Ta4Ni7Ir7Se2 (space group Immm)
functional: r2SCAN+rVV10
ΔEf: -0.52 eV per atom

Sc2InN2 (space group R3m), no spin
functional: r2SCAN meta-GGA
ΔEf: -1.56 eV per atom

Ti6N (space group R-3)
functional: r2SCAN meta-GGA
ΔEf: -0.61 eV per atom

Cr2Ga3Si (space group C2/m)
functional: r2SCAN meta-GGA
ΔEf: -0.04 eV per atom

Sr2Fe3RuSi4 (space group P4/nmm)
functional: r2SCAN meta-GGA
ΔEf: -0.37 eV per atom

CuAlSn2 (space group C2/m)
functional: r2SCAN meta-GGA
ΔEf: -0.04 eV per atom

MnTi2GeO6 (space group R3)
functional: r2SCAN+U
ΔEf: -2.54 eV per atom

FeBi (space group P6/mmm)
functional: r2SCAN+rVV10
ΔEf: 0.38 eV per atom

Ta2O2N (space group P-6c2)
functional: r2SCAN meta-GGA
ΔEf: -2.24 eV per atom

Y2BiNiO6 (space group P1)
functional: r2SCAN+U+rVV10
ΔEf: -2.56 eV per atom

ScHf3N5 (space group Cmcm)
functional: r2SCAN meta-GGA
ΔEf: -1.92 eV per atom

Cu2RhTiO6 (space group P1)
functional: r2SCAN meta-GGA
ΔEf: -1.50 eV per atom

YSnVS5 (space group P2_1/m)
functional: r2SCAN+rVV10
ΔEf: -1.31 eV per atom

ferrous orthosilicate (Fe2SiO4) (space group I-42d)
functional: r2SCAN+U
ΔEf: -2.17 eV per atom
measured: Fe2SiO4 (fayalite, Pnma): formation enthalpy -2.129 eV/atom (298.15 K)

Li2Zn3P2H2 (space group P4_2/nmc)
functional: r2SCAN meta-GGA
ΔEf: -0.29 eV per atom

AlSnN (space group P3m1)
functional: r2SCAN+rVV10
ΔEf: -1.00 eV per atom

lead chromate oxide (Pb2CrO5) (space group C2/m)
functional: r2SCAN+rVV10
ΔEf: -1.70 eV per atom
measured: formation enthalpy -1172 kJ/mol (298.15 K, acid solution calorimetry)

Ti4C (space group C2/m)
functional: r2SCAN meta-GGA
ΔEf: -0.37 eV per atom

InW2N5 (space group Pnnm)
functional: r2SCAN meta-GGA
ΔEf: -0.26 eV per atom

Nb2PdSn2 (space group C2/m)
functional: r2SCAN meta-GGA
ΔEf: -0.27 eV per atom

TiMo3B8 (space group P-6m2)
functional: r2SCAN meta-GGA
ΔEf: -0.59 eV per atom

MgHfPt2Sb2 (space group P-4m2)
functional: r2SCAN+rVV10
ΔEf: -0.93 eV per atom

Rb4Ge3Si (space group P-43n)
functional: r2SCAN meta-GGA
ΔEf: -0.24 eV per atom

MnFe5Ga2N8 (space group P-42m)
functional: r2SCAN meta-GGA
ΔEf: -0.27 eV per atom

Cu5MnFe4In10O25 (space group Amm2)
functional: r2SCAN+U
ΔEf: -1.66 eV per atom

TbHfTaN4 (space group Pbca)
functional: r2SCAN meta-GGA
ΔEf: -1.74 eV per atom

CoGeS4 (space group C2/m)
functional: r2SCAN+rVV10
ΔEf: -0.36 eV per atom

Cs5Li3Al6TiF30 (space group Cm)
functional: r2SCAN meta-GGA
ΔEf: -3.60 eV per atom

Pb2TiO6 (space group P321)
functional: r2SCAN+rVV10
ΔEf: -1.79 eV per atom

LaYSiS5 (space group C2/c)
functional: r2SCAN+rVV10
ΔEf: -1.83 eV per atom

MgInO2 (space group Pmmn)
functional: r2SCAN meta-GGA
ΔEf: -2.21 eV per atom

SrCuZnF7 (space group P-1)
functional: r2SCAN meta-GGA
ΔEf: -2.73 eV per atom